Benchmark for W2Co21B6 (Fm-3m)

Lattice constant a: calculated: DFT (PBE) 10.44 Å | experiment: 10.498 Å (diffraction); 10.506 Å (Cr23C6 type (tau))
Volume: calculated: DFT (PBE) 9.82 Å³/atom; DFT (r2SCAN) 9.71 Å³/atom | experiment: 9.97 Å³/atom (diffraction)